HSE06 run on tetragonal In2AgAsTe2 (I-4m2) finished: calculated VBM–CBM gap = 0.52 eV
PBE run on trigonal PbLiBO3 (P3) finished: ρ = 4.69 g/cm³, energy relative to the most stable decomposition products = 10 meV/atom, cohesive energy E_c = 5.31 eV atom⁻¹
r2SCAN+U run on NiMnF4 (C2/c) finished: V/N = 11.4 Å3/atom
diffusion Monte Carlo on cohesion (with LDA's fixed nodes) run on chalcopyrite-type CuPN2 finished: diffusion Monte Carlo cohesive energy = 4.22 eV atom⁻¹
r2SCAN+D4 run on triclinic I6BrCl (P-1) finished: ρ = 4.44 g/cm³, energy relative to the most stable decomposition products = 42 meV/atom
r2SCAN+U run on rhombohedral titanium vanadium fluoride (TiVF6) (R-3) finished: energy relative to the most stable decomposition products = -9 meV/atom
r2SCAN+rVV10 run on monoclinic barium bismuth tantalum nitride (Ba2BiTaN2) (P21/m), no spin finished: V/N = 26.4 Å3/atom
r2SCAN run on CsTcO(OH)F2 (P21/m) finished: magnetic moment = 0.00 μ_B/atom
r2SCAN linear response, mean field run on cubic potassium osmium oxide (KOsO3) (Pm-3m) finished: linear-response MFA antiferromagnetic transition temperature T_N = 986 K
PBE run on vacancy-ordered double perovskite Rb2GeCl6 (Fm-3m) finished: magnetic moment = 0.00 μ_B/atom
PBE run on monoclinic LaCN2Cl (P21/m) finished: V/N = 16.3 Å3/atom; vs experimental value: volume 15.92 Å³/atom (diffraction)
r2SCAN run on hexagonal Sc-Cu-Au compound ScCu4Au (P63mc) finished: shear modulus μ = 54 GPa, elastic modulus (E) = 144 GPa
r2SCAN run on trigonal Sr-Ca-Ga-Al compound SrCaGa3Al (P3m1) finished: V/N = 23.1 Å3/atom
LAK run on Rb2K2ZnP2 (R-3m) finished: ΔE_f = -0.54 eV atom⁻¹
r2SCAN run on tetragonal Ru-Cd-Sn compound RuCdSn4 (I4/mcm) finished: magnetic moment = 0.00 μ_B/atom
PBE run on hexagonal Cs-Ag-Bi compound Cs5AgBi2 (P63/mmc), no spin finished: ρ = 4.51 g/cm³, cohesive energy E_c = 1.74 eV atom⁻¹, electronic DOS g(E_F) = 0.03 per eV per atom
r2SCAN (on a learned potential's structures, which DFT didn't relax again where its forces were small, with any size correction from that potential's own relaxations) run on beta-NaVO3 (Pnma), ion: Na, by: vacancy, directions: 1 finished: Na migration energy E_m (vacancy mechanism) = 0.52 eV
r2SCAN+rVV10 run on rhombohedral Ba3H5Cl (R3m) finished: magnetic moment = 0.00 μ_B/atom
r2SCAN run on tetragonal lithium cobalt selenide (LiCo2Se2) (P4mm) finished: magnetic moment = 0.00 μ_B/atom
r2SCAN run on tetragonal Ti-In compound Ti2In3 (P4/m) finished: magnetic moment = 0.00 μ_B/atom
r2SCAN run on BaCu2SnS4 (P3121) finished: high-frequency dielectric constant ε_∞ (r2SCAN) = 7.84; vs experimental value: BaCu2SnS4 (trigonal P31): electronic permittivity 4.8 (film, spectroscopic ellipsometry)
PBE run on rhombohedral uranium boride (UB8) (R-3m) finished: ΔE_f = -0.06 eV atom⁻¹
r2SCAN run on KSiBO4 (I-4) finished: ρ = 2.74 g/cm³, energy relative to the most stable decomposition products = 40 meV/atom, cohesive energy E_c = 6.00 eV atom⁻¹
r2SCAN run on monoclinic copper palladium oxide (Cu2PdO3) (C2/c) finished: V/N = 11.3 Å3/atom